Simulation summary

According to HSE06, Ga4CN2O (space group I-42m) has a calculated band gap Eg of 2.72 eV.

At the HSE12s level, Al3PSb2 (space group I-4m2, No. 119) shows a calculated band gap Eg of 1.45 eV.

According to HSE06, ZnFe2Y3 (space group P4/mmm, No. 123) (remark: doubtful) has a bulk elastic modulus of 60 GPa.

According to PBEsol, ZnCd4STe4 (space group R3m, No. 160) (under biaxial strain of -1.5% in the (11-20) plane) (remark: without LO-TO splitting) has a highest Γ-point phonon frequency of 274 1/cm.

According to PBEsol, delafossite copper aluminum oxide (space group R-3m, No. 166) (remark: without LO-TO splitting) has a highest Γ-point phonon frequency of 753 1/cm. When CuAlO2 (R-3m) is measured, the highest zone-centre phonon is 767 cm⁻¹ (delafossite, powder, Raman spectroscopy).

At the PBEsol level, CuCo2Ti2 (space group Immm, No. 71) (lattice fixed to that of Ti2Co2Al) (remark: without LO-TO splitting) shows a highest Γ-point phonon frequency of 309 1/cm.

According to r2SCAN, CsFr2HF2 (space group C2/m, No. 12) has a ⟨ε∞⟩ of 2.601 and a static refractive index n(0) averaged over directions of 1.613.

At the HISS+SOC level, Cd4PbS3Se2 (space group C2/m, No. 12) shows a calculated smallest valence-to-conduction band gap at the same k-point of 2.118 eV.

At the PBEsol level, Al2Li2SSe3 (space group C2, No. 5) shows a bulk elastic modulus of 41 GPa.

At the HSE06 level, HfGaAl2 (space group P4/mmm) shows a mean density of states in a window of roughly ±0.2 eV centred on EF of 0.429 states/eV per atom, a polycrystalline shear modulus in the Voigt-Reuss-Hill approximation of 52.55 GPa, an isotropic Young's modulus in the Voigt–Reuss–Hill (VRH) scheme of 135.1 GPa, a C11 of 176.4 GPa, a C12 of 83.35 GPa and a C13 of 67.79 GPa.

According to DD-r2SCANH+SOC, PbIn2Cl6 (space group R3, No. 146) (lattice fixed to that of In2PbBr6) has a calculated smallest valence-to-conduction band gap at the same k-point of 4.814 eV.

At the BLYP level, BaPdSi2Ge (space group Fmm2) shows a calculated band gap Eg of 0.00 eV.